Computed values

* rhombohedral GePbSi6 (R3m, No. 160): GGA-PBEsol shear modulus (Hill average) 45.74 GPa, Young's modulus (Hill average) 114.5 GPa, elastic constant C11 143.9 GPa, elastic constant C12 46.93 GPa, elastic constant C13 40.51 GPa, elastic constant C33 146.7 GPa
* tetragonal ordered Al3Mo0.5W0.5Co2 (I4/mmm, No. 139): HSE density of states within about 0.4 eV of the Fermi level 0.272 states/eV per atom, spin polarisation near the Fermi level 0.97 %, largest spin moment on one atom 1.036 μB
* orthorhombic GaInS3 (Cmc21, No. 36), -1% uniaxial strain along [100]: MACE-MPA-0+D3(BJ) (machine-learned potential) energy relative to the unstrained cell 0.651 meV/atom, uniaxial stress, positive in tension -0.958 GPa
* tetragonal FeInRh2 (P4/mmm, No. 123): N12 bulk modulus 182 GPa
* trigonal CoO6P2 (P-31m, No. 162), on the lattice of CoAs2O6: r²SCAN lowest optical phonon at the zone centre (negative if imaginary) 127.0 cm⁻¹
* tetragonal AuRbSe2 (P4/mbm, No. 127): GGA-PBEsol mean electronic relative permittivity 7.664, long-wavelength refractive index (mean over directions) 2.768
* Gd2MnFe2 (Immm), at 2.5 GPa: PET-OMat-S (machine-learned potential) (remark: doubtful: it relaxed to a cell whose proportions differ from the given one's by over 8%) volume 17.9 Å³ per atom
* monoclinic InNaS2 (C2, No. 5): PET-MAD-S 1.6 (machine-learned potential) shear modulus (Hill average) 18.30 GPa, Young's modulus (Hill average) 46.94 GPa, Poisson's ratio (Hill average) 0.282, longitudinal speed of sound in a polycrystal 4.071 km/s, transverse speed of sound in a polycrystal 2.241 km/s, elastic Debye temperature 261.5 K
* orthorhombic ordered Sc0.5In0.5N (Pmmn, No. 59), -1% uniaxial strain along [001]: HSE computed smallest direct gap 3.240 eV
* Ti5Pd (Cmmm): r²SCAN (remark: without LO-TO splitting) highest zone-center phonon frequency 277 cm⁻¹
* tetragonal Sb2Ta (P4/nmm, No. 129): r²SCAN formation energy 0.20 eV per atom
* rhombohedral H6LuOs (R-3m, No. 166): HSE (remark: doubtful: it includes the strain energy of another functional's geometry) formation energy -0.19 eV per atom
* TaCuAl (I4mm): r²SCAN computed band gap 0.00 eV
* tetragonal AlCo2Zr (I4/mmm, No. 139): GGA-PBEsol net magnetic moment 0.24 μB per atom [experimental value: AlCo2Zr (Fm-3m): saturation moment per atom 0.1975 μB]
* zincblende AlP, +3.6% uniaxial strain along [111]: r²SCAN computed smallest direct gap 3.389 eV [experimental value: unstrained AlP (zincblende, F-43m): smallest direct gap 3.58 eV (300 K)]
* orthorhombic As3In5O3 (Pmm2, No. 25): GGA-PBEsol formation energy -0.60 eV per atom